In the lab, GaPd2 (Pnma) shows a = 5.483, b = 4.056, c = 7.786 Å (295 K, diffraction, on the paper's own axes). Within BEEF-vdW, GaPd2 (Pnma) is found to have a cell parameter a of 5.648 angstrom, a lattice constant b of 4.130 angstrom and a c of 7.943 angstrom.

Measurements on Pd3Hf (P63/mmc) find a = 5.606, c = 9.211 Å (TiNi3 type). D024 Pd3Hf was studied in BLYP, where its cell parameter a equals 5.759 angstrom and its c equals 9.469 angstrom.

H4B2O4 (P21/c) was studied in rVV10, where its cell parameter a equals 7.284 angstrom, its lattice constant b equals 7.658 angstrom, its c equals 6.924 angstrom and its lattice angle β equals 114.80 °.

When As2O5 (P212121) is measured, a = 4.626, b = 8.45, c = 8.646 Å (diffraction, on the paper's own axes). As2O5 (P212121) was studied in HSE, where its cell parameter a equals 4.635 angstrom, its lattice constant b equals 8.592 angstrom and its c equals 8.616 angstrom.

In the lab, In2EuAs2 (P63/mmc) shows a = 4.207, c = 17.889 Å (90 K, diffraction). In2EuAs2 (P63/mmc) was studied in HSEsol, where its cell parameter a equals 4.195 angstrom and its c equals 17.783 angstrom.

When SrSn2Se4 (Fdd2) is measured, a = 21.892, b = 21.893, c = 13.547 Å (293 K, diffraction, on the paper's own axes). SrSn2Se4 (Fdd2) was studied in rVV10, where its cell parameter a equals 21.586 angstrom, its lattice constant b equals 21.630 angstrom and its c equals 14.830 angstrom.

Measurements on Li2ZnGe (F-43m) find a = 6.14 Å. Within revPBE, Li2ZnGe (F-43m) is found to have a cell parameter a of 6.236 angstrom.

In experiments on V2CuS4 (Fd-3m), a = 9.824 Å (spinel). spinel V2CuS4 was studied in BEEF-vdW, where its cell parameter a equals 9.948 angstrom.